{"formula": "Fe2NBr3", "sg": "Immm", "xc": "r2SCAN+U+rVV10", "formation energy from the elements [eV/atom]": -0.3}
{"formula": "Zr6Fe6Co16Al", "sg": "Fm-3m", "xc": "r2SCAN meta-GGA", "largest local moment [Bohr magnetons]": 2.74, "μ_0M [T]": 1.01, "magnitude of the spin polarization at the Fermi level [%]": 24, "E(lowest non-FM order) − E(FM) [meV per magnetic atom]": 58}
{"formula": "Rb3VF5", "sg": "P63/mcm", "xc": "r2SCAN+U", "formation energy from the elements [eV/atom]": -2.9}
{"formula": "ZnHfF6", "sg": "P42/m", "xc": "r2SCAN meta-GGA", "V/N [A^3/atom]": 11}
{"formula": "beta-BiI", "xc": "HSE06 hybrid DFT", "calculated E_g [eV]": 1.3, "expt.": "band gap 0.14 eV (ARPES on cleaved)"}
{"formula": "Sc2HfTe3", "sg": "R-3", "xc": "r2SCAN meta-GGA", "K_0 [GPa]": 65}
{"formula": "FeVO3", "sg": "Pna21", "xc": "r2SCAN+U", "formation energy from the elements [eV/atom]": -2.1}
{"formula": "Ni2AlSi", "sg": "Pmc21", "xc": "DFT (PBE)", "K_0 [GPa]": 147}
{"formula": "LiRhF6", "sg": "R-3", "xc": "DFT (PBE)", "magnetic moment [Bohr magnetons per atom]": 0.2}
{"formula": "MgAgSb", "sg": "F-43m", "xc": "r2SCAN+rVV10", "calculated E_g [eV]": 0.7, "expt.": "MgAgSb (I-4c2): band gap 0.16 eV (estimate from experiment)"}
{"formula": "LuCoB4", "sg": "Cmcm", "xc": "r2SCAN meta-GGA", "V/N [A^3/atom]": 9}
{"formula": "NaFeCrO4", "sg": "Pc", "xc": "r2SCAN+U", "V/N [A^3/atom]": 12}